* CsSbSeTe in R3m, No. 160: DFT-HSE06 mean atomic volume 35.8 Å³/atom
* Ca2Ag2MnNi7 in Pm, No. 6: r²SCAN+rVV10 mean atomic volume 14.1 Å³/atom
* α-strontium monoaluminate, (100) in-plane biaxial strain of -1.5%: MACE-MPA-0+D3(BJ) (machine-learned potential) mean atomic volume 13.6 Å³/atom [experiment: unstrained SrAl2O4 (P21): volume = 13.71 Å³/atom (diffraction)]
* Ba3Pb5O8 in I4mm, No. 107: SevenNet-l3i5 (machine-learned potential) mean atomic volume 21.5 Å³/atom
* cerium fluorosulfide (CeSF) in P4/nmm, No. 129, (001) in-plane biaxial strain of +1.5%: PET-OMat-S (machine-learned potential) mean atomic volume 18.7 Å³/atom [experiment: unstrained CeSF (P4/nmm): volume = 18.58 Å³/atom (diffraction)]
* NdBiTe in P4/nmm, No. 129: PET-OMat-S (machine-learned potential) mean atomic volume 32.0 Å³/atom
* W2Si3Ge in Amm2, No. 38, -2.4% uniaxial deformation along [100]: PET-OMAD-S (machine-learned potential) mean atomic volume 13.5 Å³/atom
* ZrTaSe2Te2 in P-3m1, No. 164, at a pressure of 1 GPa: HSE06+D3(BJ) mean atomic volume 23.3 Å³/atom
* ZrNi6Ge6 in P6/mmm, No. 191: DFT-PBEsol mean atomic volume 13.1 Å³/atom
* Ga3Se2S in P3m1, No. 156: r²SCAN+D3(BJ) mean atomic volume 23.4 Å³/atom
* La6ZrNbBi10 in P-31m, No. 162: DFT-r2SCAN mean atomic volume 30.4 Å³/atom
* Cu4CdHgSn2Te8 in Amm2, No. 38, at a pressure of 8 GPa: PET-OMAD-S (machine-learned potential) mean atomic volume 26.3 Å³/atom